Calculated properties

Within PBEsol, VMoO2 (P-3m1, #164) (remark: doubtful: it includes the strain energy of another functional's geometry) is found to have a heat of formation of -1.5 eV per atom.
Within PBEsol, ordered Hf0.5Zr0.5O2(010) (Pc, #7) (5.1 Å film) is found to have a VBM depth below vacuum of 7.1 eV.
AuCdSn2(10-10) (P-3m1, #164) (3.9 Å film) was studied in PBE, where its electronic density of states near the Fermi level (within about 0.2 eV) equals 0.524 states/eV per atom.
Pd3AuInSn (P3m1) was studied in PBE, where its cell parameter a equals 4.620 Å and its lattice parameter c equals 5.720 Å.
Within PBEsol, MgZnCd4O6 (Cm) is found to have a mixing enthalpy with respect to P31m Mg5ZnO6 and P31m ZnCd5O6 of -5.720 meV/atom.
The (110) surface of Fe5Co2 (C2/m) (11.5 Å film) was studied in PBEsol, where its average nearest-neighbor distance ⟨dNN⟩ equals 2.386 Å, its height difference between the highest and lowest nuclei in the film equals 10.81 Å and its shortest interatomic distance equals 2.339 Å.
Measurements on C (P63/mmc) find a highest zone-centre phonon of 1338 cm⁻¹ (polycrystal, UV Raman). Within rev-vdW-DF2, graphite (C) (P63/mmc) (remark: without LO-TO splitting) is found to have a highest-frequency Γ mode without LO–TO splitting of 1572 1/cm.
MoN(11-20) (P63/mmc, #194) (4.2 Å film) was studied in PBEsol, where its average nearest-neighbor distance ⟨dNN⟩ equals 2.055 Å, its height difference between the highest and lowest nuclei in the film equals 2.702 Å and its shortest interatomic distance equals 2.030 Å.
Within LDA, a substitutional Bi impurity at the Mo site in molybdenite (MoS2) (P63/mmc, #194) (under +1% of biaxial strain in the (0001) plane, 1 in 8) (remark: doubtful: the moment doesn't fit the electron count, so bands are partly filled on this k-mesh) is found to have a net spin magnetisation per cell of 0.804 μ_B and a highest spin magnetic moment among all atomic sites of 0.141 μ_B.
Within PBE, wolframite InNbO4 is found to have a heat of formation of -2.3 eV per atom.
ZrSnO4 (I41/amd, #141) was studied in PBEsol, where its atomic volume equals 13 Å³ per atom.
B2 MgSc(110) (Pm-3m, #221) (5.0 Å film) was studied in RPBE, where its electron work function equals 3.4 eV.